DFT results

Task: estimate the PBEsol result for ordered Mg0.5Zn0.5Te [R3m, No. 160] (at 0.5 GPa) (remark: without LO-TO splitting).
Answer: highest zone-center phonon 270 cm-1

Q: What does optB88-vdW give for zinc blende Si0.5Sn0.5 (remark: without LO-TO splitting)?
A: The highest zone-center phonon is 334 cm-1.

Task: estimate the PBE result for rock-salt RbCl [Fm-3m] (at 1.5 GPa) (remark: without LO-TO splitting).
Answer: highest zone-center phonon 126 cm-1
Measurements on RbCl (Fm-3m) find a highest zone-centre phonon of 118 cm⁻¹ (film, far-infrared transmission).

Task: estimate the PBE result for antifluorite copper(I) telluride (at 9 GPa) (remark: without LO-TO splitting).
Answer: highest zone-center phonon 152 cm-1

Task: estimate the PBE result for copper indium sulfide (CuInS2) [Pmn2_1, No. 31] (remark: without LO-TO splitting).
Answer: highest zone-center phonon 327 cm-1
When CuInS2 (I-42d) is measured, the highest zone-centre phonon is 328 cm⁻¹ (infrared spectroscopy).

Task: estimate the PBE result for LaTiBiO6 [P312, No. 149] (remark: without LO-TO splitting).
Answer: highest zone-center phonon 611 cm-1

Q: What does PBE+D3(BJ) give for ZrPCl [P3m1, No. 156] (+2.4% biaxial strain in the (0001) plane, other dimensions held) (remark: without LO-TO splitting)?
A: The highest zone-center phonon is 340 cm-1.

Q: What does SevenNet-l3i5 (machine-learned potential) give for NiAuCu2Sn4 [P3m1, No. 156] (remark: without LO-TO splitting)?
A: The highest zone-center phonon is 202 cm-1.

Q: What does PBEsol give for wurtzite BeS [P63mc] (remark: without LO-TO splitting)?
A: The highest zone-center phonon is 610 cm-1.

Task: estimate the MEAM (force field) result for Fe2Co3Ni3 [Pmmm] (remark: without LO-TO splitting).
Answer: highest zone-center phonon 302 cm-1

Task: estimate the PET-OMAD-S (machine-learned potential) result for InAl2SbAs2 [Imm2] (remark: without LO-TO splitting).
Answer: highest zone-center phonon 345 cm-1

Task: estimate the GFN1-xTB (tight binding) result for Al3Ga4As7 [R3m, No. 160] (remark: without LO-TO splitting).
Answer: highest zone-center phonon 349 cm-1

Task: estimate the PBEsol result for Zn2AsI [R3m, No. 160] (remark: without LO-TO splitting).
Answer: highest zone-center phonon 262 cm-1

Q: What does GFN1-xTB (tight binding) give for YTi3N4 [Pm-3m, No. 221] (remark: without LO-TO splitting)?
A: The highest zone-center phonon is 658 cm-1.

Task: estimate the GFN1-xTB (tight binding) result for titanium nitride (TiN) (+0.5% uniaxial strain along [001]) (remark: without LO-TO splitting).
Answer: highest zone-center phonon 286 cm-1

Task: estimate the AM05 result for tetragonal perovskite barium titanate (at 8 GPa) (remark: without LO-TO splitting).
Answer: highest zone-center phonon 506 cm-1
Experiment gives BaTiO3 (P4mm) at ambient pressure a highest zone-centre phonon of 519 cm⁻¹ (polycrystal, Raman).